Within r2SCAN+U, Cs4AgCu4ZnHf2F24 (C2/m) is found to have a net magnetic moment of 0.00 μB per atom.
The (-111) surface of CuMn3F8 (P1) was studied in r2SCAN+U, where its surface energy equals 0.52 J/m².
Within r2SCAN+rVV10, HgIn2Te2 (P-3m1) is found to have a volume of 36.8 Å³ per atom.
Mg2MnWN4 (P3m1) was studied in DFT (r2SCAN), where its net magnetic moment equals 0.00 μB per atom.
Mn5Be3Si7 (Fmm2) was studied in DFT (r2SCAN), where its volume equals 10.4 Å³ per atom.
The (102) surface of NiTi7N8 (P21/m) was studied in DFT (r2SCAN), where its work function equals 3.30 eV.
Within DFT (r2SCAN), O4SiZn2-III is found to have a volume of 12.4 Å³ per atom. In the lab, O4SiZn2 (R-3) shows a volume of 12.42 Å³/atom (diffraction).
CaCuSnS2 (P21/m) was studied in DFT (r2SCAN), where its formation energy equals -1.13 eV per atom.
monoclinic Bi2O6U (P21/c, no. 14) was studied in hybrid DFT (HSE06), where its computed band gap equals 3.54 eV.
CsAgFeCrV2O9 (P21/m) was studied in DFT (r2SCAN), where its density equals 4.22 g/cm³, its energy above competing phases equals 35 meV/atom and its cohesive energy equals 5.24 eV/atom.
orthorhombic AgO5PRu (Pnna, no. 52) was studied in r2SCAN+rVV10, where its formation energy equals -1.52 eV per atom.
Within DFT (r2SCAN), orthorhombic O5Ru2Zr (Pnma, no. 62) is found to have a formation energy of -1.97 eV per atom.
The (10-1) surface of BNO4 (P21) was studied in r2SCAN+rVV10 (remark: perhaps lowered by a distortion), where its surface energy equals 0.17 J/m².
Within DFT (r2SCAN), orthorhombic GeOsRe3Tc5 (Amm2, no. 38) is found to have a bulk modulus of 328 GPa.
orthorhombic CdGaLiTe3 (C2221, no. 20) was studied in hybrid DFT (HSE06), where its formation energy equals -0.69 eV per atom.
orthorhombic GaInO (Pmma, no. 51) was studied in DFT (r2SCAN), where its density equals 6.03 g/cm³, its energy above competing phases equals 221 meV/atom, its cohesive energy equals 3.65 eV/atom and its states at Fermi level equals 0.19 per eV per atom.
Within DFT (r2SCAN), Hf3V6MnAl2 (P3m1) is found to have a bulk modulus of 102 GPa.
Within DFT (r2SCAN), ScGe3Te (P-3m1) is found to have a density of 5.03 g/cm³, an energy above competing phases of 119 meV/atom, a cohesive energy of 4.06 eV/atom and a states at Fermi level of 0.06 per eV per atom.
Within r2SCAN+U, monoclinic MoO5V2 (P21/c, no. 14) is found to have a formation energy of -2.33 eV per atom.
Within DFT (r2SCAN), cubic NaO6RuSrTi (F-43m, no. 216) is found to have a density of 5.09 g/cm³, a cohesive energy of 5.51 eV/atom and a states at Fermi level of 0.053 per eV per atom.
trigonal LiMgN8Sc5V2 (P3m1, no. 156) was studied in DFT (r2SCAN), where its shear modulus equals 157 GPa and its Young's modulus equals 373 GPa.
triclinic CaO8Ti4 (P-1, no. 2) was studied in r2SCAN+U, where its largest atomic moment equals 0.65 μB, its magnetisation equals 0.00 T and its lead of parallel spins over the best other order equals -3 meV per magnetic atom.
Within DFT (r2SCAN), monoclinic BeH6Rb2Sr (P21, no. 4) is found to have an energy above competing phases of 34 meV/atom and a cohesive energy of 2.53 eV/atom.
Within r2SCAN+rVV10, tetragonal H4MnN2 (P42/nmc, no. 137) is found to have a density of 2.40 g/cm³, an energy above competing phases of 42 meV/atom and a cohesive energy of 3.59 eV/atom.
orthorhombic AsGaPd2 (Pmn21, no. 31) was studied in DFT (r2SCAN), where its shear modulus equals 47 GPa and its Young's modulus equals 126 GPa.
Within hybrid DFT (HSE06), cubic H3KMg (Pm-3m, no. 221) is found to have a computed band gap of 3.56 eV.
Within DFT (r2SCAN), the (111) surface plane of tetragonal As2BK3 (P42/mnm, no. 136) is found to have a surface energy of 0.10 J/m².
monoclinic Hf2Li3Mg2NO6 (C2/m, no. 12) was studied in DFT (r2SCAN), where its volume equals 10.0 Å³ per atom.
The (21-30) surface plane of hexagonal Ca3Si4 (P63/m, no. 176) was studied in DFT (r2SCAN), where its surface energy equals 1.02 J/m².
Within DFT (r2SCAN), trigonal Co3MnO8 (P-3m1, no. 164) is found to have a density of 5.68 g/cm³, a cohesive energy of 4.57 eV/atom and a states at Fermi level of 0.519 per eV per atom.
monoclinic BiCs4Cu6F22Sb (Pm, no. 6) was studied in r2SCAN+U, where its volume equals 16.7 Å³ per atom.
monoclinic F8IY (P21, no. 4) was studied in r2SCAN+rVV10, where its volume equals 16.0 Å³ per atom.